DFT results

HSE06 gives ZnSe (zinc selenide) in Fm-3m, cubic (ε_biax = +1% in the (001) plane) a calculated bandgap of 0.0 eV. In experiments on unstrained ZnSe (cubic, F-43m), the band gap is 2.8 eV. vdW-DF-cx gives Ni5Co in Cmmm, orthorhombic (same cell size and shape as CoCu5) a mean density of states in a window of roughly ±0.2 eV centred on EF of 1.563 states/eV per atom, a spin polarization around the Fermi energy of -77.88 % and a highest spin magnetic moment among all atomic sites of 1.736 Bohr magnetons. r2SCAN+D3(BJ)-ATM predicts that Ir2SbAsSe2 in P2_1, monoclinic (ε = -2.25% along [001], all other strain components zero) has a direction-averaged optical dielectric constant of 15.52 and a directionally averaged long-wavelength refractive index of 3.939. BLYP predicts that Na2Pd3O4 in Immm (+2% uniaxial strain along [001], other dimensions held) has an elastic strain energy of 1.432 meV/atom and a uniaxial stress (tension positive) of 1.933 GPa. TPSS predicts that Y2AgSn in Fm-3m has a formation energy per atom of -0.6 eV per atom. HSE06+D3 gives GaNaP2Se3S3 in P1, triclinic a calculated smallest valence-to-conduction band gap at the same k-point of 2.600 eV. r2SCAN predicts that Sc3Pt2Al in Immm has a mean density of states in a window of roughly ±0.4 eV centred on EF of 0.577 states/eV per atom. optPBE-vdW gives CO2 (carbon dioxide) in R-3c, rhombohedral a mean atomic volume of 15 Å³/atom. In the lab, CO2 (Pa-3) shows a volume of 14.82 Å³/atom (150 K, diffraction).